Computed values

crocoite (lead chromate) / DFT (LDA) / formation energy -1.90 eV per atom; vs observed: formation enthalpy = -217.7 kcal/mol (298 K)
TaPbSe2 [#187] / MS2 / magnetic moment 0.00 μB per atom
delta′-Al3Li / r²SCANh / isotropic shear modulus 48.5 GPa / isotropic Young's modulus 118 GPa / isotropic Poisson's ratio 0.221 / elastic constant C11 152 GPa / elastic constant C12 29.8 GPa / elastic constant C13 29.8 GPa
MnSiO3 [P21/c] / BEEF-vdW, Reuss's bound, as under hydrostatic pressure / bulk modulus 60 GPa; vs observed: bulk modulus = 102 GPa (clinopyroxene P21/c)
NiPS3 [C2/m] / HSE06+D3 (remark: D3 may have made this false) / formation energy -0.57 eV per atom
rock-salt europium sulfide / PET-OMATPES (a learned potential that was trained on r²SCAN), at its own relaxed structure and not DFT's / volume 25.1 Å³ per atom; vs observed: volume = 26.58 Å³/atom (diffraction)
WCl6 [R-3] / DFT (PBE) / formation energy -0.93 eV per atom; vs observed: formation enthalpy = -602.5 kJ/mol (298 K)
hexagonal perovskite Nb4Ba5O15 / vdW-DF3-opt2 / formation energy -3.18 eV per atom
cadmium tin phosphide chalcopyrite, geometry from r2SCAN plus rVV10 nonlocal correlation / r²SCAN with spin-orbit coupling (remark: by independent particles and with the shift to HSE06's gap, at long wavelengths) / refractive index 3.15 / birefringence 0.0167; vs observed: refractive index = 3.1 (chalcopyrite, at 1600 nm)
CsCuZrS3 [Cmcm], on the r2SCAN structure / mBJ / calculated band gap 0.91 eV; vs observed: band gap = 1.42 eV (diffuse reflectance)
PbFCl-type lanthanum oxychloride / DFT (PBE) / volume 19.9 Å³ per atom; vs observed: volume = 19.46 Å³/atom (diffraction)
calcite-type vanadium borate / rVV10 / lattice constant a 4.656 Å / lattice constant c 14.643 Å; vs observed: a = 4.573, c = 14.32 Å (diffraction)